{"formula": "RuS4Ti", "sg": "#65", "xc": "PET-OMat-S (machine-learned potential)", "volume [Å³ per atom]": 18.7}
{"formula": "ordered CdS0.5Se0.5", "sg": "#156", "case": "lattice fixed to that of Hg2SSe", "xc": "PET-OMat-S (machine-learned potential)", "shear modulus (Hill average) [GPa]": 16.65, "Young's modulus (Hill average) [GPa]": 44.04, "elastic constant C11 [GPa]": 64.45, "elastic constant C12 [GPa]": 32.88, "elastic constant C13 [GPa]": 26.14, "elastic constant C33 [GPa]": 72.85}
{"formula": "fluorite-type CoSi2", "sg": "#225", "case": "shear strain of +6.75% between the [110] and [001] directions", "xc": "DFT (PBE)", "density of states within about 0.2 eV of the Fermi level [states/eV per atom]": 0.362, "mean Fermi velocity [10⁵ m/s]": 6.970, "energy relative to the unstrained cell [meV/atom]": 16.34, "shear stress [GPa]": 5.804}
{"formula": "Ca4NSbBr2", "sg": "I-4m2", "case": "at 4 GPa", "xc": "DFT (PBEsol)", "volume [Å³ per atom]": 23.8}
{"formula": "Ge2Si3Sn", "sg": "#44", "case": "-0.8% uniaxial strain parallel to [100]", "xc": "DFT-LDA", "volume [Å³ per atom]": 22.2}
{"formula": "ordered Sb2Se1.5Te1.5", "case": "two-dimensional (2D) nanosheet", "xc": "DFT (PBEsol)", "remark": "doubtful", "electron affinity [eV]": 4.29}
{"formula": "zinc-blende GaP", "sg": "F-43m", "xc": "DFT (PBE)", "remark": "without LO-TO splitting", "top optical phonon [cm⁻¹]": 345, "measured": "highest zone-centre phonon = 367.3 cm⁻¹ (zinc blende, 300 K, Raman scattering)"}
{"formula": "C2Si3", "sg": "#44", "xc": "RPBE", "calculated band gap [eV]": 0.00}
{"formula": "CoLa2O6Ru", "sg": "#225", "xc": "HSE06 hybrid DFT", "calculated band gap [eV]": 0.00}
{"formula": "tetragonal O3W", "sg": "#129", "xc": "MACE-MPA-0 (machine-learned potential)", "bulk modulus [GPa]": 174, "measured": "O3W (P21/c): bulk modulus = 27 GPa"}
{"formula": "ordered BaZr0.5Ti0.5O3", "sg": "#225", "case": "(001) plane strained biaxially by +1%", "xc": "B3LYP", "calculated band gap [eV]": 4.15, "measured": "unstrained BaZr0.5Ti0.5O3 (alloy, Pm-3m): band gap = 3.3 eV (diffuse reflectance)"}
{"formula": "2H-SnS2", "sg": "P-3m1", "case": "-2.4% biaxial strain in the (0001) plane, other dimensions held", "xc": "GW (G0W0@PBE)", "calculated band gap [eV]": 2.19, "measured": "SnS2 (P-3m1): band gap = 2.28 eV (single crystal, p-type, halogen-free vapor transport, 5% excess sulfur)"}
{"formula": "CrVO4", "sg": "I41md", "case": "+1.5% shear strain between [100] and [001]", "xc": "DFT (PBE)", "mean distance to the nearest neighbour [Å]": 1.857, "shortest distance from V to its first shell of neighbours [Å]": 1.785, "longest distance from V to its first shell of neighbours [Å]": 2.127}
{"formula": "NiSiTa", "sg": "#216", "case": "lattice fixed to that of VNiSi", "xc": "revPBE", "density of states within about 0.2 eV of the Fermi level [states/eV per atom]": 0.644, "mean Fermi velocity [10⁵ m/s]": 4.239, "largest spin moment on one atom [μB]": 0.000}
{"formula": "Sn5Bi3", "sg": "R3m", "xc": "DFT (PBEsol)", "energy of formation [eV per atom]": 0.02}
{"formula": "As2GePb", "sg": "#156", "xc": "DFT (PBE)", "density of states within about 0.2 eV of the Fermi level [states/eV per atom]": 0.146}